DFT results

Calculations on the Mg-Au-Zn compound Mg2Au2Zn (P4/mbm) with r2SCAN yield a resistivity times mean free path along worst axis of 10.7 ×10⁻¹⁶ Ω m².
Calculations on Ca2NiPd3Ge4 (P-4m2) with r2SCAN yield a reflectance (450 nm) of 50 %, a reflectance (550 nm) of 60 %, a reflectance (633 nm) of 68 % and a reflectance (650 nm) of 69 %.
With r²SCAN+U, we obtain for PbFeMo2O8 (lead iron molybdenum oxide) (C2/m) a mean Bader basin volume (Pb) of 21.3 Å³, a mean Bader basin volume (Fe) of 9.3 Å³, a mean Bader basin volume (Mo) of 11.1 Å³ and a mean Bader basin volume (O) of 17.0 Å³.
Calculations on BaYVO4 (Pnma) with r²SCAN+U yield an energy above hull of 0.0 meV/atom and a density of 5.89 g/cm³.
Calculations on (N2H6)(H2PO4)2 (P2_1/c) with r²SCAN with spin–orbit coupling yield a r2SCAN gap with the coupling of 6.61 eV.
Calculations on MgPd14Sb (magnesium palladium antimonide) (P4/mmm) with r2SCAN yield a quadrupole coupling size (Sb) of 42.9 MHz and a highest NQR line (Sb) of 12.9 MHz.
Calculations on La2NiRuO6 (lanthanum nickel ruthenium oxide) (R-3) with r²SCAN+U yield an energy above hull of 10 meV/atom and a density of 7.25 g/cm³.
With r2SCAN, we obtain for MoCrB2 (molybdenum chromium boride) (I4_1md) an electrons per atom (filled shells, Mo 4d) of 5.1, a band centre from the Fermi level (filled shells, Mo 4d) of -3.79 eV, an electrons per atom (filled shells, Cr 3d) of 5.1, a band centre from the Fermi level (filled shells, Cr 3d) of -2.70 eV, an electrons per atom (filled shells, B 2p) of 2.5 and a band centre from the Fermi level (filled shells, B 2p) of -5.27 eV.
With r2SCAN, we obtain for alpha-cristobalite SiO2 (P41212) an elastic constant (C11) of 58.5 GPa, an elastic constant (C12) of 4.3 GPa, an elastic constant (C13) of -8.8 GPa, an elastic constant (C33) of 46.8 GPa, an elastic constant (C44) of 75.3 GPa and an elastic constant (C66) of 27.9 GPa. As measured, SiO2 (P41212) has a C11 of 59.4 GPa (Brillouin scattering), a C12 of 3.8 GPa (single crystal, Brillouin scattering), a C13 of -4.4 GPa (single crystal, Brillouin scattering), a C33 of 42.4 GPa (single crystal, Brillouin scattering), a C44 of 67.2 GPa (single crystal, Brillouin scattering) and a C66 of 25.7 GPa (single crystal, Brillouin scattering).
With r²SCAN+U+rVV10, we obtain for MnSb2F12 (P-1) an elastic constant (C45) of 0.8 GPa, an elastic constant (C46) of 1.1 GPa and an elastic constant (C56) of -5.0 GPa.
With r2SCAN, we obtain for the Cr-Co-Ga compound CrCo4Ga3 (P4/mmm) a formation energy of -0.10 eV per atom.
Calculations on C10H11BrN4 (P-1) with r²SCAN+rVV10 yield an elastic constant (C11) of 22.5 GPa, an elastic constant (C12) of 9.9 GPa, an elastic constant (C13) of 8.4 GPa, an elastic constant (C22) of 17.4 GPa, an elastic constant (C23) of 12.9 GPa and an elastic constant (C33) of 19.1 GPa.